Simulation summary

| Crystal | Symmetry | System | Theory | Remark | Theoretical lowest direct bandgap [eV] | lab value |
|---|---|---|---|---|---|---|
| MgZnO2 | R-3m, no. 166 | (0001) biaxial strain, ε = +2% | DFT-PBE | - | 1.964 | MgZnO2 (alloy, P63mc): band gap = 4.5 eV (film) |
| α-Sn2P2O7 | P21/c, no. 14 | - | GLLB-SC | - | 5.285 | - |
| La2YLuO6 | P3m1, no. 156 | - | HSE06@PBE | doubtful | 5.707 | - |
| rock-salt PbSe | Fm-3m, no. 225 | (001) biaxial strain, ε = +1.6% | PW91 | - | 0.467 | unstrained PbSe (rocksalt, Fm-3m): smallest direct gap = 0.29 eV (300 K, direct) |
| InAl2As3 | P3m1, no. 156 | - | PBE0@PBE | - | 2.197 | - |
| KTaO3 | Pm-3m | +3% uniaxial strain along [110] | GW (G₀W₀@PBE) | - | 3.870 | unstrained KTaO3 (Pm-3m): smallest direct gap = 4.15 eV (295 K, spectroscopic ellipsometry) |
| TaNbO5 | Pm, no. 6 | uniaxial strain ∥ [001]: +2% | DFT-PBE | - | 2.897 | - |
| WMoS2Se2 | P3m1, no. 156 | - | hybrid DFT (HSE06) | - | 2.027 | WMoS2Se2 (alloy, P63/mmc): optical gap = 1.74 eV (nanostructure, UV-Vis absorbance) |
| Janus SnSSe | - | external pressure of 2 GPa | GW (G₀W₀@PBE) | - | 1.769 | - |
| Rb2Ge2Cl3Br3 | P-4m2 | on the lattice of Cs2Ge2Cl3Br3 | DFT-PBEsol | - | 0.454 | - |
| BiSb5Te9 | - | free-standing 2D crystal, in-plane uniaxial ε = +2%, ⊥ shortest lattice translation, other dimensions kept constant | HSE06@PBE | - | 1.236 | - |
| cubic Cs3Sb | Fm-3m | +2.4% biaxial strain in the (110) plane | HSE03 | - | 1.204 | unstrained Cs3Sb (alloy, Fd-3m): band gap = 1.6 eV (300 K) |
| cubic SrF2 | Fm-3m, no. 225 | - | PBE+D3 | - | 6.903 | - |
| Na2O | Pn-3m | on the lattice of Ag2O | optB88-vdW | - | 0.824 | - |
| wurtzite GaP | P63mc, no. 186 | - | GW (G₀W₀@PBE) | - | 2.136 | GaP (P63mc): band gap = 2.19 eV (nanostructure, film, 10 K, photoluminescence excitation) |
| ScCuS2 | P3m1, no. 156 | uniaxial strain ∥ [0001]: -2.4% | GW (G₀W₀@LDA) | - | 2.672 | unstrained ScCuS2 (P3m1): smallest direct gap = 2.3 eV (optical absorption) |
| Mg2GeO4 | Fd-3m | - | DFT-PBEsol | - | 3.232 | Mg2GeO4 (spinel, Fd-3m): optical gap = 5.1 eV (film, spectroscopic ellipsometry) |
| beta-Si3N4 | P63/m, no. 176 | uniaxial strain ∥ [1-100]: -1.2% | HSE06@PBE | - | 6.003 | unstrained Si3N4 (cubic spinel, Fd-3m): band gap = 4.8 eV (powder, soft X-ray absorption and emission spectroscopy) |
| CdGeO2 | P4/nmm, no. 129 | cell parameters taken from CdSnO2 | DFT (LDA) | - | 1.778 | - |
| In2GaAlO6 | P-6m2 | -1.5% uniaxial strain along [11-20] | HSE06+D3(BJ)-ATM | - | 4.144 | - |
| PTaBr8 | P2/m | - | HSE06@PBE | - | 1.140 | - |
| Li2ClI | R-3m, no. 166 | - | HSE06@PBE | - | 4.269 | - |
| cuprite Cu2O | - | - | r2SCAN+D4 | - | 0.797 | band gap = 2.17 eV (300 K, direct) |
| SnGeSi2O8 | Cmm2, no. 35 | - | DFT-PBEsol | - | 2.393 | - |
| Zn4SnSiO8 | F-43m, no. 216 | +2.4% shear deformation between [110] and [001] | WC | - | 1.518 | - |
| anatase TiO2 | - | (110) biaxial strain, ε = +0.5% | DFT-PBEsol | - | 2.401 | unstrained TiO2 (anatase, I41/amd): smallest direct gap = 3.98 eV (experiment quoted from earlier work) |
| HgS | P63mc, no. 186 | initial space group P63mc, form 1 | hybrid DFT (HSE06) | - | 0.433 | HgS (P3121): band gap = 2.1 eV (red form) |
| SiGe3 | P-6m2, no. 187 | - | AM05 | - | 0.262 | - |
| MgZn3O4 | Amm2, no. 38 | uniaxial strain ∥ [010]: -3% | GLLB-SC | - | 3.170 | MgZn3O4 (alloy, P63mc): band gap = 3.83 eV (film, optical absorption) |
| Ag2GaAlO4 | P-6m2, no. 187 | +1.6% equibiaxial strain in (10-10), other strain components zero | DFT-PBE | - | 1.641 | - |
| ZrGeO4 | I41/a, no. 88 | - | GW (G₀W₀@PBE) | - | 5.920 | - |
| Si2SSe3 | C2, no. 5 | cell parameters taken from Ge2SSe3 | HSE06+D3(BJ) | - | 3.426 | - |